First-principles data

hybrid DFT (HSE06) predicts that NiAs-type CrTe (space group P63/mmc) (remark: not the ground state) has a magnetic moment of 0.0 μB/atom. When CrTe (P63/mmc) is measured, the saturation moment per atom is 1.2 μB.
DFT (PBE) gives LiHS (space group Pmc21) an atomic volume of 16 Å³ per atom. Experiment gives it a volume of 15.81 Å³/atom (diffraction).
SevenNet-l3i5 (machine-learned potential) predicts that InCuF4 (space group R-3m) has a ΔHf of -1.9 eV/atom.
DFT (PBEsol) gives NiCo2 (space group I4/mcm) a D_calc of 8.816 g/cc, an average nearest-neighbor distance ⟨dNN⟩ of 2.243 angstrom, a length of lattice vector a of 5.460 angstrom, a c of 4.463 angstrom and an avg. NN distance at the Ni site (10 neighbors) of 2.343 angstrom.